DFT (PBEsol) run on TaMoAu₂ intermetallic in Cmmm, No. 65 finished: Poisson's ratio (Hill average) = 0.345, longitudinal speed of sound in a polycrystal = 4.431 km/s, transverse speed of sound in a polycrystal = 2.156 km/s, elastic Debye temperature = 284.1 K
DFT (PBEsol) run on NbRu₅Al₄ intermetallic in P4/mmm, No. 123 (remark: without LO-TO splitting) finished: highest zone-center phonon = 356 cm⁻¹
DFT (PBEsol) run on AlHf₂Ti intermetallic in P4/mmm, No. 123 finished: density of states within about 0.2 eV of the Fermi level = 1.070 states/eV per atom, mean Fermi velocity = 3.293 10⁵ m/s
hybrid DFT (HSE06) run on titanium niobium nitride Ti₃NbN₄ in Pmm2, No. 25 finished: density of states within about 0.2 eV of the Fermi level = 0.162 states/eV per atom, spin polarisation near the Fermi level = -24.87 %, largest spin moment on one atom = 0.585 μB
SOGGA run on potassium lanthanum sulfide KLaS₂ in R-3m, No. 166, [1-100] axis strained uniaxially by -3% finished: calculated smallest direct gap = 2.591 eV
DFT (PBEsol) run on lanthanum nickel copper silicide LaNiCuSi₂ in I-4m2, No. 119, keeping the ZrNiCuSi₂ lattice finished: resistivity times mean free path, ρλ (along c) = 10.30 10⁻¹⁶ Ω m²
DFT (PBEsol) run on TaAl intermetallic in Cmmm, No. 65 finished: transverse speed of sound in a polycrystal = 2.572 km/s, elastic Debye temperature = 337.6 K
hybrid DFT (HSE06) run on BaIrSiO₆ in P312, No. 149, [11-20] axis strained uniaxially by -1% finished: volume = 13.7 Å³ per atom
SevenNet-l3i5 (machine-learned potential) run on CaMgRh2O2 in Fmmm (remark: doubtful: it relaxed to a cell whose proportions differ from the given one's by over 8%) finished: lowest optical phonon at the zone centre (negative if imaginary) = -76.93 cm⁻¹
r²SCAN+rVV10 run on Mg₂YPd₂ intermetallic in I4/mmm, No. 139 finished: density of states within about 0.2 eV of the Fermi level = 0.477 states/eV per atom
MACE-MPA-0 (machine-learned potential) run on ScPtPdZn in I-4m2 finished: formation energy = -0.90 eV per atom
SevenNet-l3i5+D3(BJ) (machine-learned potential) run on As2O3 in R3m finished: volume = 18.7 Å³ per atom; vs experiment: As2O3 (P21/c): volume 16.56 Å³/atom (diffraction)